DFT results

* VNbO5 (#40), (001) plane strained biaxially by +3.6%: r2SCAN+D3(BJ)-ATM (remark: without LO-TO splitting) top optical phonon 1048 cm⁻¹
* Cs3SO4H (#215): DFT-HSE06 (remark: without LO-TO splitting) top optical phonon 1104 cm⁻¹
* strontium dioxide (SrO2) (#63), +2.25% strain along [001], no Poisson relaxation: DFT-r2SCAN (remark: without LO-TO splitting) top optical phonon 887 cm⁻¹ [measured: unstrained SrO2 (I4/mmm): highest zone-centre phonon 865 cm⁻¹ (powder, Raman)]
* Cd3BeTeS3 (#160): DFT-PBEsol (remark: without LO-TO splitting) top optical phonon 464 cm⁻¹
* Sn5SrTe6 (#12): DFT-PBEsol (remark: without LO-TO splitting) top optical phonon 131 cm⁻¹
* ZnMg4S3Se2 (#160), (0001) plane strained biaxially by -1%: DFT-r2SCAN (remark: without LO-TO splitting) top optical phonon 408 cm⁻¹
* ZnAg2Cu2 (#139), at the lattice parameters of Pd2Ag2Zn: DFT-r2SCAN (remark: without LO-TO splitting) top optical phonon 175 cm⁻¹
* Fe7Ga (I4/mmm), -1.5% biaxial strain in the (110) plane: DFT-r2SCAN (remark: without LO-TO splitting) top optical phonon 312 cm⁻¹
* AlGa2P2As (#119), at a pressure of 1 GPa: DFT-r2SCAN (remark: without LO-TO splitting) top optical phonon 443 cm⁻¹
* Sc3MgGa2 (P4/mmm), on the lattice of Sc3ZnGa2: DFT-r2SCAN (remark: without LO-TO splitting) top optical phonon 301 cm⁻¹
* NbW2 (#63), (100) plane strained biaxially by -1.2%: DFT-PBEsol (remark: without LO-TO splitting) top optical phonon 270 cm⁻¹
* TiTaS3Se (P3m1), on the lattice of HfTaS3Se: r2SCAN+rVV10 (remark: without LO-TO splitting) top optical phonon 354 cm⁻¹